We ran PET-OMat-S (machine-learned potential) on a neutral vacant S site (5-fold site) in La6 S8 Y1 [I4/mmm] (30-site supercell, all Δμ = 0 relative to the elemental phases) and found that its defect formation energy is 4.7 eV.

When Cu1 Mg1 S2(112̄0) [P3m1] (film 7.6 angstroms in thickness) is calculated with r²SCAN, the average distance from each atom to its closest neighbor is 2.264 Å, the height difference between the highest and lowest nuclei in the film is 6.375 Å and the minimum nearest-neighbour distance is 2.171 Å.

We ran HSE on a neutral Ge-on-Mg antisite in Co1 Ge1 Mg1 Ru1 [F4̄3m] (calculated in a cell of 32 atoms) and found that its density of states within about 0.4 eV of the Fermi energy is 0.207 states/eV per atom.

We ran GGA-PBEsol on a neutral vacant Ag site in Ag1 F2 H1 [R3̄m] (calculated in a cell of 32 atoms) and found that its net magnetic moment of the simulation cell (spin only) is 0.999 Bohr magnetons and its largest single-site spin moment (m_max) is 0.184 Bohr magnetons.

We ran r²SCAN on a Ru atom occupying a Co lattice site (site 4 of 4) in Co1 Ir1 [R3m] (25% Ru-doped) (remark: not the ground state) and found that its density of states within about 0.4 eV of the Fermi energy is 1.021 states/eV per atom, its spin polarization near the Fermi level is -24.68 %, its net magnetic moment of the simulation cell (spin only) is 6.07 Bohr magnetons and its largest single-site spin moment (m_max) is 2.023 Bohr magnetons.

When Li12 Nb4 O13 P1 [P1] is calculated with BEEF-vdW, the calculated electronic gap between occupied and empty levels is 0.000 eV.

We ran PBEsol+D3(BJ) on a Sn atom occupying a Bi lattice site (site 1 of 4) in bismuth(I) bromide [P1̄] (1-in-16 replacement) (remark: doubtful: it relaxed to a cell whose proportions differ from the given one's by over 8%) and found that its energy of substitution is 0.1 eV.

We ran GGA-PBEsol on cobalt distannide [I4/mcm] and found that its unit-cell edge length a is 6.278 Å, its c is 5.401 Å, its crystal density is 9.248 g/cm3, its average distance from each atom to its closest neighbor is 2.701 Å and its minimum nearest-neighbour distance is 2.700 Å. In experiments on it, a = 6.365, c = 5.457 Å (diffraction).

When IrNi3Se8 [P-3m1] is calculated with GGA-PBEsol (remark: doubtful: it includes the strain energy of another functional's geometry), the formation energy is -0.3 eV per atom.

We ran TPSS on a neutral Al vacancy (14-fold site) in RuRh2Al3 [P4/mmm] (24-atom cell, from the pure elements) (remark: doubtful: it includes the strain energy of another functional's geometry) and found that its defect formation energy is 4.3 eV.

When Mn1 Pd4 [I4/m] is calculated with HSE (remark: not the ground state), the density of states within about 0.2 eV of the Fermi energy is 0.376 states/eV per atom, the spin polarization near the Fermi level is -54.10 % and the largest single-site spin moment (m_max) is 4.493 Bohr magnetons.

We ran GGA-PBEsol on Rh1 Sn1 [P6₃/mmc] and found that its formation energy is -0.5 eV per atom.

When an As atom occupying a Si lattice site in orthorhombic beryllium silicon nitride [Pna2₁] (1-in-8 replacement) is calculated with HSE, the calculated widest gap in the density of states around E_F is 3.288 eV, the calculated electronic gap between occupied and empty levels is 1.537 eV, the net magnetic moment of the simulation cell (spin only) is 1 Bohr magnetons and the largest single-site spin moment (m_max) is 0.221 Bohr magnetons.

When a Sb atom occupying a Nb lattice site in cubic niobium-three-tin (1-in-24 replacement) is calculated with GGA-PBEsol, the density of states within about 0.4 eV of the Fermi energy is 0.932 states/eV per atom.

We ran GGA-PBEsol on Fe4 Ru1 V5(1 1 0) [P4/mmm] (film 8.1 angstroms in thickness) and found that its average distance from each atom to its closest neighbor is 2.376 Å, its height difference between the highest and lowest nuclei in the film is 6.302 Å and its minimum nearest-neighbour distance is 2.239 Å.

We ran HSE03 on Mo5 Ta4 Ti1 [P4/mmm] and found that its calculated electronic band gap is 0.0 eV.

When the (110) surface of CaLa2Ni2 [Cmmm] (12.1 Å film) is calculated with r²SCAN, the surface energy is 0.9 J/m^2.

We ran GGA-PBEsol on Li2 Se2 Sr1(112̄0) [P3̄m1] (film 6.4 angstroms in thickness) and found that its CBM depth below vacuum is 2.4 eV.

When a neutral S-on-Cu antisite in CuS2 [R-3m] (24-atom cell, Cu-rich) is calculated with r2SCAN+D3(BJ), the defect formation energy is 3.1 eV.

When a Nb atom occupying a Ta lattice site in Se2 Ta1 Te2 Zr1 [P3̄m1] (14.3% Nb-doped) is calculated with r2SCAN+D3(BJ) (remark: doubtful: the cells may differ in a second way, such as a distortion that only some of them made, so their differences needn't come from the stated change), the unit-cell edge length a is 3.742 Å, the c is 13.00 Å, the doped-site bond distance d_avg, averaged over the 6 nearest neighbours is 2.848 Å and the volume change per atom is 0.520 %.

When Si4SOSe6 [Cm] is calculated with r²SCAN, the effective mass of electrons is 0.96 m_e.

We ran HSEsol on Ga2 Ni8 Sb1(0 0 1) [C2/m] (film 10.9 angstroms in thickness) and found that its vacuum work function is 4.5 eV.

When a neutral Pt vacancy (next to 12 Ni) in Mn2CoPt2Ni11 [Pmmm] (32-atom cell) is calculated with r²SCAN, the density of states within about 0.4 eV of the Fermi energy is 0.863 states/eV per atom, the spin polarization near the Fermi level is -60.15 %, the net magnetic moment of the simulation cell (spin only) is 35.94 Bohr magnetons and the largest single-site spin moment (m_max) is 3.754 Bohr magnetons.

When an As atom occupying a Ti lattice site in cubic Laves phase TiCo₂ (1-in-8 replacement) is calculated with r²SCAN, the energy of substitution is -1.3 eV.